## orthorhombic Pb2SSe (Pmmm, #47), neutral Se-on-S antisite, biaxially strained by +0.75% in the (100) plane ({110} in cubic notation), cell of 32 atoms
DFT-PBE results
theoretical max. energy gap near EF: 0.221 eV
theoretical E_LUMO − E_HOMO: 0.221 eV
expt.: undoped PbS0.5Se0.5 (alloy, Fm-3m): band gap = 0.33 eV (300 K)

## cubic Pb4TeSe3 (Pm-3m, #221)
PET-MAD-S 1.6 (machine-learned potential) results
cell volume per atom: 31.1 Å³ per atom